First-principles data

PET-OMAD-S (machine-learned potential) predicts that CdHg2MgS4 in I-42m, No. 121 has a V/N of 24.4 Å^3/atom.
SevenNet-0+D3(BJ) (machine-learned potential) predicts that F4LuS4Sc3 in I4mm, No. 107 ((110) plane strained biaxially by +2.25%) has a V/N of 14.4 Å^3/atom.
optPBE-vdW gives Ag2In in C2/m, No. 12 (using the Mg2In cell parameters) an electronic density of states near the Fermi level (within about 0.2 eV) of 0.369 states/eV per atom.
r²SCAN+rVV10 predicts that Zr6Cr3Ir2Pt in Cmmm has a V/N of 17.5 Å^3/atom.
HSE06 gives HKSn in Ama2, No. 40 ((001) plane strained biaxially by -2%) a theoretical smallest valence-to-conduction band gap at the same k-point of 0.902 eV, a strain energy of 2.540 meV/atom and a mean in-plane stress σ_∥ (positive = tensile) of -0.778 GPa.
PET-OMat-S (machine-learned potential) predicts that CdLiN in R3m, No. 160 has a bulk modulus of 32 GPa.
SevenNet-l3i5 (machine-learned potential) predicts that CaLiYIn in F-43m (remark: without LO-TO splitting) has a highest-frequency Γ mode without LO–TO splitting of 190 cm^-1.
MACE-MPA-0 (machine-learned potential) predicts that Mo3N4Ta in P-3m1, No. 164 has a ΔH_f of -0.54 eV atom⁻¹.
optB88-vdW gives TiPtSSe3 in Pm (remark: without LO-TO splitting) a highest-frequency Γ mode without LO–TO splitting of 402 cm^-1.
In the lab, BN (hexagonal, P63/mmc) shows a highest zone-centre phonon of 1370 cm⁻¹ (Lorentz oscillator parameters from literature infrared data). HISS predicts that w-boron nitride in P63mc, No. 186 (remark: without LO-TO splitting) has a highest-frequency Γ mode without LO–TO splitting of 1188 cm^-1.
TM predicts that GaLaSe2 in Pmn21, No. 31 has a V/N of 24.3 Å^3/atom.
PET-OMAD-S (machine-learned potential) gives MoRh5 in P-62m, No. 189 a min. optical phonon freq. at Γ (imag. as negative) of 163.6 cm^-1.
r²SCAN+rVV10 gives HfPtS3Se3Sn in P1, No. 1 a ΔH_f of -0.84 eV atom⁻¹.
PBEsol predicts that MgCd2Zn4O7 in Cm has a min. optical phonon freq. at Γ (imag. as negative) of 61.83 cm^-1.
PBE0-1/3 predicts that KNaSb2Zn2 in P-3m1, No. 164 has a theoretical electronic band gap of 2.62 eV.
optB88-vdW predicts that Al2CS in I-42d, No. 122 has a theoretical electronic band gap of 1.80 eV.
MACE-MPA-0 (machine-learned potential) predicts that AuZn4 in Immm, No. 71 (using the AuAg4 cell parameters) has a min. optical phonon freq. at Γ (imag. as negative) of -27.50 cm^-1.
In experiments on Cd5SeTe4 (alloy, F-43m), the band gap is 1.43 eV (photoluminescence). HISS gives Cd5SeTe4 in R3m, No. 160 a theoretical smallest valence-to-conduction band gap at the same k-point of 1.556 eV and a hole eff. mass (directional harmonic avg.) of 0.264 m₀.
LDA gives Ga3NP2 in Imm2, No. 44 a V/N of 16.8 Å^3/atom.
r²SCAN predicts that Hf2OSi in P63/mmc, No. 194 ((0001) plane strained biaxially by +1.5%) has a relative change in the (0001) interplanar spacing of -1.493 %.
r²SCAN gives GaGeSbSe4 in R3m, No. 160 an electronic density of states near the Fermi level (within about 0.2 eV) of 0.140 states/eV per atom.
PBEsol gives Li6LuP4Y in C2/m, No. 12 a V/N of 15.3 Å^3/atom.
PBEsol gives cadmium diarsenide in I4122, No. 98 (under uniaxial strain of +1.6% in the [001] direction) (remark: without LO-TO splitting) a highest-frequency Γ mode without LO–TO splitting of 251 cm^-1.
r²SCAN gives Sr6SSe3Te2 in C2/m a low-frequency dielectric constant of 11.3.